First-principles data

* NbO₆Pb₂Zr [P4/mmm, No. 123], (001) in-plane biaxial strain of +1%: DFT-PBE volume 14.3 A^3/atom
* CdN₂Ti [R3̄m, No. 166], (0001) in-plane biaxial strain of +0.8%: PET-OMat-S (machine-learned potential) volume 11.7 A^3/atom
* GaSbSeTe₂ [R3m, No. 160]: DFT (LDA) volume 26.8 A^3/atom
* half-Heusler ZrNiSn [F-43m], -1% biaxial strain in the (001) plane: DFT (LDA) volume 17.8 A^3/atom; vs experimental value: unstrained ZrNiSn (F-43m): volume = 19.04 Å³/atom (diffraction)
* ordered CdSe₀.₅Te₀.₅ [P3m1, No. 156]: PET-OMAD-S (machine-learned potential) volume 31.1 A^3/atom
* Ge2N2O [Cmc21]: DFT-PBE volume 14.4 A^3/atom; vs experimental value: volume = 13.68 Å³/atom (diffraction)
* Ge₂Si [P3m1, No. 156]: PET-OMAD-S (machine-learned potential) volume 21.8 A^3/atom
* HfPd₃ [R3̄m, No. 166]: r²SCAN+rVV10 volume 15.6 A^3/atom; vs experimental value: HfPd3 (P63/mmc): volume = 15.57 Å³/atom (diffraction)
* heazlewoodite (Ni₃S₂), -0.8% [112̄0] uniaxial strain: DFT-PBEsol volume 12.8 A^3/atom; vs experimental value: unstrained Ni3S2 (R32): volume = 13.60 Å³/atom (diffraction)
* As₂Br₂MnV [Pm, No. 6], at 1 gigapascals: DFT-PBEsol volume 19.7 A^3/atom
* HMo [P4₂/mmc, No. 131]: DFT-PBEsol volume 9.3 A^3/atom
* O₆Si₂Zr [C222, No. 21], (100) in-plane biaxial strain of -1.5%: DFT-PBEsol volume 16.9 A^3/atom
* BiGe₂SbTe₅ [P1, No. 1], P1-ordered, unlike-pair fraction 56%: DFT-PBEsol volume 30.8 A^3/atom
* NZr [Fm3̄m, No. 225], at 10 gigapascals: revTPSS volume 11.6 A^3/atom; vs experimental value: NZr (Fm-3m) at ambient pressure: volume = 11.99 Å³/atom (diffraction)
* ordered Si₁.₅Ge₀.₅Ta [F222, No. 22]: DFT-PBE volume 16.5 A^3/atom
* MnRh [Pm-3m]: PET-OMat-S (machine-learned potential) volume 13.9 A^3/atom; vs experimental value: volume = 14.10 Å³/atom (diffraction)
* In₅NaS₈ [F4̄3m, No. 216]: DFT-PBEsol volume 23.3 A^3/atom
* CoCu₄NiSn₂ [Amm2, No. 38], -1.2% [001] uniaxial strain: SevenNet-l3i5 (machine-learned potential) volume 13.7 A^3/atom
* ZrSe3 [P21/m], +1% uniaxial strain along [010]: GFN1-xTB (tight binding) volume 22.1 A^3/atom; vs experimental value: unstrained ZrSe3 (P21/m): volume = 23.89 Å³/atom (diffraction)
* MgO₃Zn₂ [Cm, No. 8], (100) in-plane biaxial strain of +3.6%: rigid-ion Morse (force field) volume 12.1 A^3/atom
* ordered Sn₀.₁₂₅Si₀.₈₇₅ [R3m, No. 160]: DFT-PBEsol volume 21.6 A^3/atom
* 10H-SiC [P3m1], +2% uniaxial strain along [1-100]: DFT (r2SCAN) volume 10.5 A^3/atom; vs experimental value: unstrained SiC (P3m1): volume = 10.34 Å³/atom (diffraction)
* ordered In₀.₄Ga₀.₆As [Imm2, No. 44], (001) in-plane biaxial strain of -2.4%: PET-OMAD-S (machine-learned potential) volume 24.2 A^3/atom
* Ta5TiC6 [C2/m]: SevenNet-0 (machine-learned potential) volume 11.1 A^3/atom